DFT-PBE gives monoclinic SnSi2Ge3 (space group Cm, #8) (ordered Imm2 structure) a volume of 24.3 Å³/atom.

DFT-PBE predicts that LaPdRuSn2 (space group I-4m2) (-0.8% uniaxial strain along [001]) has a volume of 22.8 Å³/atom.

PET-OMAD-S (machine-learned potential) gives orthorhombic YInAlN3 (space group Imm2, #44) (at p = 4 GPa) a volume of 11.5 Å³/atom.

SevenNet-0 (machine-learned potential) predicts that orthorhombic barium sulfate (space group Cmcm, #63) has a volume of 17.6 Å³/atom. Experimentally, BaSO4 (Pnma) has a volume of 14.45 Å³/atom (diffraction).

DFT-PBEsol predicts that trigonal ScAlP2 (space group P3m1, #156) has a volume of 22.9 Å³/atom.

PET-OMat-S (machine-learned potential) gives rhombohedral Fe3PtNi3 (space group R3m, #160) (biaxial ε∥ = +2.4%, (0001) plane) a volume of 12.5 Å³/atom.

DFT (LDA) predicts that trigonal zinc silicon nitride (space group P3m1, #156) has a volume of 10.2 Å³/atom.

MACE-MPA-0 (machine-learned potential) predicts that MnFePtNi9 (space group P3m1) (-0.8% biaxial strain in the (0001) plane) has a volume of 11.5 Å³/atom.